Simulation summary

Task: estimate the vdW-DF2 result for SrLa2Hg3 (P4/mmm).
Answer: volume 31.3 A^3/atom

Q: What does SevenNet-l3i5 (machine-learned potential) give for MgInGaO4 (R3m) (-2% biaxial strain in the (0001) plane)?
A: The volume is 11.8 A^3/atom.

Q: What does SevenNet-l3i5 (machine-learned potential) give for Mo2Si3C5 (R3m, #160) (-1.5% uniaxial deformation along [0001], cell otherwise fixed) (remark: without LO-TO splitting)?
A: The maximum zone-center phonon frequency (no LO-TO splitting) is 930 cm^-1.

Task: estimate the r2SCAN result for SrCdAgSn2 (I-4m2).
Answer: ρλ along the c-axis 31.24 10⁻¹⁶ Ω m²

Task: estimate the OFR2 result for CrCo3 (Pm-3m) (remark: doubtful: the cell isn't fully relaxed).
Answer: magnetic moment per atom 0.01 μB/atom

Task: estimate the r2SCAN+SOC result for BaPt2As (I-42d) (-3% uniaxial strain along [110], other dimensions held).
Answer: near-Fermi-level density of states (DOS, window half-width ≈ 0.2 eV) 0.299 states/eV per atom and σ_uniaxial (tensile > 0) -2.805 GPa

Task: estimate the HSE06 result for Sc3Si (Pm-3m, #221).
Answer: volume 20.3 A^3/atom

Task: estimate the PBEsol result for VInO3 (R-3, #148).
Answer: magnetic moment per atom 0.40 μB/atom

Task: estimate the PET-OMat-S (machine-learned potential) result for Sr4Pt (P2/m, #10).
Answer: E_f -0.43 eV atom⁻¹

Task: estimate the r2SCAN+D3(BJ) result for AcScWO6 (P312).
Answer: volume 14.4 A^3/atom

Task: estimate the PBEsol result for La2LiZnSi2 (P-6m2, #187).
Answer: product of resistivity and electron mean free path in the ab plane 24.30 10⁻¹⁶ Ω m², ν_VRH 0.235, vL (polycrystal) 5.007 km/s, isotropic aggregate VS 2.949 km/s and θD^el 348.6 K

Q: What does HSE06 give for NaBaAs (F-43m, #216) (constrained to the NaBaSb lattice)?
A: The calculated min. direct gap is 1.557 eV.

Task: estimate the r2SCAN result for NaInW2O8 (P-3m1).
Answer: calculated min. direct gap 5.179 eV

Q: What does HSE06 give for CeCuGe (P6_3/mmc, #194)?
A: The E_f is -1.01 eV atom⁻¹.

Q: What does LDA give for GaB2P3 (P3m1, #156) (remark: doubtful: it includes the strain energy of another functional's geometry)?
A: The E_f is -0.18 eV atom⁻¹.

Task: estimate the r2SCAN result for SrCu4In (F-43m, #216).
Answer: E_f -0.08 eV atom⁻¹

Task: estimate the SevenNet-0 (machine-learned potential) result for Mg2Zn2SSe3 (P3m1) (-2% uniaxial strain along [11-20]).
Answer: volume 24.2 A^3/atom

Q: What does PET-OMat-S (machine-learned potential) give for ordered Mg0.5Hg0.5S (P-4m2, #115)?
A: The second-order elastic constant C44 is 25.72 GPa, the ν_VRH is 0.349, the vL (polycrystal) is 3.963 km/s, the isotropic aggregate VS is 1.908 km/s and the θD^el is 218.7 K.

Task: estimate the HSE06 result for MoNi2Si2 (P4/mbm).
Answer: calculated band gap 0.00 eV

Q: What does N12 give for ZnPtAs (F-43m, #216) (constrained to the MgPtAs lattice) (remark: without LO-TO splitting)?
A: The maximum zone-center phonon frequency (no LO-TO splitting) is 146 cm^-1.

Task: estimate the PET-OMAD-S (machine-learned potential) result for Zr2CdZn6 (P6/mmm, #191).
Answer: K0 88 GPa

Q: What does rVV10 give for Pt5Se6Te4 (P3m1) (+2.25% uniaxial strain along [11-20]) (remark: without LO-TO splitting)?
A: The maximum zone-center phonon frequency (no LO-TO splitting) is 189 cm^-1.

Task: estimate the PBEsol result for ordered Ta0.25Nb0.75VAl (Pmm2, #25).
Answer: near-Fermi-level density of states (DOS, window half-width ≈ 0.4 eV) 0.871 states/eV per atom

Task: estimate the r2SCAN result for LiAuS (Cmcm) (remark: doubtful: it relaxed to a cell whose proportions differ from the given one's by over 8%).
Answer: volume 20.4 A^3/atom
In the lab, LiAuS (Fddd) shows a volume of 18.69 Å³/atom (153 K, diffraction).

Q: What does HSE06 give for FeZr2 (I4/mcm, #140)?
A: The near-Fermi-level density of states (DOS, window half-width ≈ 0.4 eV) is 0.676 states/eV per atom.

Q: What does r2SCAN give for AuO (P4_2/mmc, #131)?
A: The near-Fermi-level density of states (DOS, window half-width ≈ 0.2 eV) is 0.348 states/eV per atom and the avg. Fermi velocity vF is 4.394 10⁵ m/s.

Q: What does TPSSh give for Cd6Te5Se (Cm, #8) ((010) in-plane biaxial strain of +1.5%)?
A: The calculated band gap is 1.14 eV.

Task: estimate the r2SCAN result for Mg4AgPt3Sb4 (P-43m, #215) (remark: doubtful).
Answer: near-Fermi-level density of states (DOS, window half-width ≈ 0.4 eV) 0.292 states/eV per atom and energy relative to the composition-weighted average of MgPtSb and MgAgSb in their F-43m forms -11.06 meV per atom

Task: estimate the r2SCAN result for ordered Cd0.2Mg0.2Zn0.6S0.4Te0.6 (Cm, #8).
Answer: direction-averaged optical dielectric constant 6.418 and long-wavelength refractive index n∞ averaged over polarisation directions 2.533

Task: estimate the PBEsol result for Hf4VRu (P4/mmm, #123) (remark: not the ground state).
Answer: magnetic moment per atom 0.39 μB/atom

Q: What does HSE06 give for CsNa2ScP2O8 (P-3m1, #164)?
A: The lowest ω_opt(Γ) (< 0 if imaginary) is -136.0 cm^-1.

Task: estimate the LDA result for TiNiSb (F-43m).
Answer: volume 16.4 A^3/atom
When it is measured, the volume is 16.92 Å³/atom (diffraction).